{"formula": "CCl4", "sg": "C2/c", "xc": "r2SCAN+D3(BJ)", "volume [Å³ per atom]": 25.0}
{"formula": "Ca1 Ga1 Ir1 O6 Sr1", "sg": "#8", "case": "uniaxial [001] strain of -2%", "xc": "r2SCAN", "volume [Å³ per atom]": 11.7}
{"formula": "As1 Hg1 Sb1", "sg": "#160", "xc": "r2SCAN+D3(BJ)", "volume [Å³ per atom]": 29.1}
{"formula": "platinum indium silicide (PtInSi)", "sg": "#129", "xc": "r2SCAN", "volume [Å³ per atom]": 18.7}
{"formula": "barium gold hafnium selenide (BaAu2HfSe4)", "sg": "#23", "xc": "PET-OMAD-S (machine-learned potential)", "volume [Å³ per atom]": 27.3}
{"formula": "KNaSr2Cl6", "sg": "R3", "case": "+1.5% uniaxial strain along [11-20]", "xc": "PET-OMat-S+D3(BJ) (machine-learned potential)", "volume [Å³ per atom]": 30.8}
{"formula": "Cl1 Cs1 S3", "sg": "#160", "xc": "PBEsol", "volume [Å³ per atom]": 39.3}
{"formula": "hafnium titanium tin sulfide (Hf2Ti2SnS10)", "sg": "#12", "case": "under biaxial strain of +2.4% in the (100) plane", "xc": "rev-vdW-DF2", "volume [Å³ per atom]": 21.8}
{"formula": "dysprosium copper silicide (DyCu2Si2)", "sg": "#139", "case": "uniaxial [001] strain of +2%", "xc": "SevenNet-l3i5 (machine-learned potential)", "volume [Å³ per atom]": 15.8}
{"formula": "molybdenum ruthenium silicide (MoRu3Si2)", "sg": "#123", "xc": "r2SCAN-L", "volume [Å³ per atom]": 13.3}
{"formula": "yttrium palladium antimonide (YPdSb2)", "sg": "#129", "xc": "HSE06", "volume [Å³ per atom]": 23.3}
{"formula": "calcium strontium titanium oxide (CaSrTi2O6)", "sg": "#121", "case": "at 4 GPa", "xc": "MACE-MPA-0 (machine-learned potential)", "volume [Å³ per atom]": 11.6}
{"formula": "niobium platinum sulfide (NbPt3S8)", "sg": "#164", "case": "under biaxial strain of +1.2% in the (0001) plane", "xc": "rev-vdW-DF2", "volume [Å³ per atom]": 18.9}
{"formula": "Cl5 La2 Na2 Sb1", "sg": "#139", "xc": "PBEsol+D3(BJ)", "volume [Å³ per atom]": 31.6}
{"formula": "carbon dioxide", "sg": "#64", "case": "at 4 GPa", "experiment": "CO2 (Pa-3) at ambient pressure: volume 14.82 Å³/atom (150 K, diffraction)", "xc": "r2SCAN+D3(BJ)", "volume [Å³ per atom]": 11.4}
{"formula": "Ge1 Si5 Ti3", "sg": "#5", "xc": "CHGNet 0.3.0 (machine-learned potential)", "volume [Å³ per atom]": 14.5}